LaBiAl2O6 (lanthanum bismuth aluminum oxide) [I-42m, tetragonal], -0.5% uniaxial strain along [001] by r2SCAN -> V/N 10.8 Å³/atom
InGaAlN3 [P21] by PET-OMat-S+D3(BJ) (machine-learned potential) -> V/N 12.3 Å³/atom
rock-salt ZrC [Fm-3m, cubic] by PBE -> V/N 13.1 Å³/atom [experiment: volume 12.98 Å³/atom (298 K, diffraction)]
KYAg8 [C2/m], -1.5% biaxial strain in the (001) plane by MACE-MPA-0 (machine-learned potential) -> V/N 23.0 Å³/atom
Ti2GaSeS2 [C2, monoclinic] by PBE -> V/N 17.2 Å³/atom
B8N7P [Pm, monoclinic] by PET-MAD-S 1.6 (machine-learned potential) -> V/N 6.6 Å³/atom
W2MoS9 (tungsten molybdenum sulfide) [Cmmm, orthorhombic], at 2 GPa by TPSS -> V/N 27.3 Å³/atom
CoCuIn [P63/mmc] by PBEsol -> V/N 13.9 Å³/atom
Au2PbPSb [Amm2] by SevenNet-l3i5 (machine-learned potential) -> V/N 26.5 Å³/atom
In2AlSb3 (indium aluminum antimonide) [P3m1, trigonal] by r2SCAN -> V/N 33.2 Å³/atom
Rb2KAlF6 [Fm-3m] by PBEsol -> V/N 16.4 Å³/atom
HfMoN2 (hafnium molybdenum nitride) [P-3m1, trigonal], -0.8% biaxial strain in the (10-10) plane by r2SCAN -> V/N 10.8 Å³/atom
SiC [P3m1, trigonal], +3% biaxial strain in the (10-10) plane by GFN1-xTB (tight binding) -> V/N 11.8 Å³/atom [experiment: unstrained SiC (24-layer polytype, R3m): volume 10.37 Å³/atom (diffraction)]
ordered SnHf0.5Ti0.5O3 [Amm2, orthorhombic], -1.2% uniaxial strain along [001] by PBEsol -> V/N 13.2 Å³/atom
Co4NiSi10 [Immm], +1.6% biaxial strain in the (001) plane by MACE-MPA-0 (machine-learned potential) -> V/N 13.3 Å³/atom
Pb2SnTiO6 (lead tin titanium oxide) [Fm-3m, cubic] by PBEsol -> V/N 12.8 Å³/atom
ordered PdNiGe0.5Si0.5 [P-6, hexagonal] by SevenNet-l3i5 (machine-learned potential) -> V/N 13.3 Å³/atom
ZrI4 [P2/c], -2.4% uniaxial strain along [100] by PBE+D3(BJ) -> V/N 39.4 Å³/atom
Sc2NiFeO6 (scandium nickel iron oxide) [R3, rhombohedral] by PBE -> V/N 10.7 Å³/atom
HfVS4 (hafnium vanadium sulfide) [P-4m2, tetragonal] by PBEsol -> V/N 18.0 Å³/atom
Fe-Co-Ni compound Fe2CoNi5 [Pmmm, orthorhombic] by PBEsol -> V/N 10.6 Å³/atom
Ge3SO6 [Cmcm, orthorhombic] by r2SCAN+rVV10 -> V/N 14.3 Å³/atom
KB12Si [P4/mmm, tetragonal] by PBEsol -> V/N 10.3 Å³/atom
cubic PbHfO3 [Pm-3m, cubic] by LDA -> V/N 13.6 Å³/atom [experiment: PbHfO3 (Pbam): volume 14.12 Å³/atom (diffraction)]
Sr3TiMoO7 [I4mm], -1.6% uniaxial strain along [100] by PET-OMat-S (machine-learned potential) -> V/N 13.7 Å³/atom
SrCuOF [P4/nmm, tetragonal] by SevenNet-0 (machine-learned potential) -> V/N 14.1 Å³/atom
In2GaN3 [I-4m2] by MACE-MPA-0 (machine-learned potential) -> V/N 14.5 Å³/atom
Li-Rh-Al compound Li2RhAl [F-43m, cubic] by PBEsol -> V/N 13.1 Å³/atom [experiment: volume 13.57 Å³/atom (diffraction)]
GeSb2S4 [I-4m2] by PBE -> V/N 23.5 Å³/atom
GaAl5N6 (gallium aluminum nitride) [R3, rhombohedral] by SevenNet-l3i5 (machine-learned potential) -> V/N 10.8 Å³/atom
Sr2TiNbO6 (strontium titanium niobium oxide) [P4/mmm, tetragonal], +1.5% uniaxial strain along [100] by SevenNet-0 (machine-learned potential) -> V/N 13.1 Å³/atom
Ge7C3 [Imm2, orthorhombic] by SevenNet-l3i5 (machine-learned potential) (remark: doubtful: it relaxed to a cell whose proportions differ from the given one's by over 8%) -> V/N 16.2 Å³/atom